Simulation summary

| compound | symmetry | system | theory | calculated electronic band gap [eV] | measured |
|---|---|---|---|---|---|
| ordered Zr₀.₅Ti₀.₅GeO₄ | I4̄ | - | HSE06 | 4.40 | - |
| PtCoNi₄ | Pmmm | in the unit cell of MnCoNi₄ | PBEsol | 0.00 | - |
| CdHg₂S₂Se | R3m | - | HSE06 | 0.63 | - |
| Sr4Hf3O10 | I4/mmm | - | HSE06 | 5.24 | - |
| LuSeH | P-6m2 | - | HSE06 | 2.18 | - |
| Co₃Ga₂Zn₂ | R3̄m | in the unit cell of Co₃Ga₂Al₂ | SOGGA | 0.00 | - |
| VNiGa | P6₃/mmc | - | r2SCAN | 0.00 | - |
| Pt2ZnGe2 | P-3m1 | at 2 GPa | mTASK | 0.00 | - |
| C₂₄H₁₆S₂ | P2₁/c | external pressure of 1 GPa | DD-r2SCANH | 3.08 | - |
| Sr3In2O6 | I4/mmm | +1.5% biaxial strain in the (001) plane | DD-PBE0 | 2.52 | - |
| manganese disilicide (MnSi₂) | Fm3̄m | - | r2SCAN | 0.00 | - |
| YCo2NiGa4 | R-3m | -1.5% uniaxial strain along [0001] | HISS | 0.00 | - |
| hexagonal potassium bismuthide | P6₃/mmc | - | HSE06@PBE | 0.59 | - |
| NiAgCu6 | P2/m | - | HSE06 | 0.00 | - |
| ordered Cd₀.₂₅Hg₀.₂₅Zn₀.₅Te | Pm | (001) in-plane biaxial strain of +2.4%, no out-of-plane cell relaxation | HSE06 | 0.98 | - |
| Hf₂GaC | R3m | external pressure of 2 GPa | HSE06 | 0.00 | - |
| BaZn₂Si₂O₇ | Cmcm | sheared by +1.5% between the [100] and [001] axes | HSE06 | 5.26 | - |
| Co₄Al₃Si | R3 | sheared by +3.6% between the [11̄00] and [0001] axes | r2SCAN+rVV10 | 0.00 | - |
| ordered SbGaS₀.₅Se₂.₅ | Cm | - | LDA | 0.00 | - |
| Ta₃Ru₄Zn | R3̄m | in the unit cell of V₃Ru₄Zn | r2SCAN | 0.00 | - |
| Au15AgSn4 | P4/mmm | on the lattice of Pd15AgSn4 | HISS | 0.00 | - |
| TiCo₆Ge₆ | P6/mmm | -2.25% axial strain along [0001] at fixed cross-section | optB88-vdW | 0.00 | - |
| cyclododecasulfur (sulfur) | - | +2.4% (010) biaxial strain | vdW-DF-C09 | 2.12 | unstrained S (Fddd): band gap 2.65 eV (direct) |
| Zn₂Sb₂O₇ | C2/m | +2.4% strain applied along the [001] axis | HSE06 | 3.48 | - |
| Na₂La₂NCl₅ | I4/mmm | - | PBE0 | 1.24 | - |
| HfSn₂Se₆ | R3̄ | -2% (0001) biaxial strain | mBEEF | 0.73 | - |
| LiInPb2O6 | P-31m | on the lattice of LiGaPb2O6 | LAK | 0.96 | - |
| TiOsFeAl | F4̄3m | +1.2% (001) biaxial strain | r2SCAN | 0.00 | - |
| Mg10SeSTe8 | C222 | - | HSE06 | 3.06 | - |
| In2Ga3AlAs6 | C222 | - | vdW-DF-cx | 0.37 | - |
| Ni₂Se | Cmcm | -2% strain applied along the [001] axis | r2SCAN+rVV10 | 0.00 | - |
| boron nitride (BN) | P6̄m2 | +3% axial strain along [11̄00] at fixed cross-section | HSE06 | 5.51 | unstrained BN (P-6m2): optical gap 6.04 eV (deep-UV cryogenic micro-photoluminescence of the exciton) |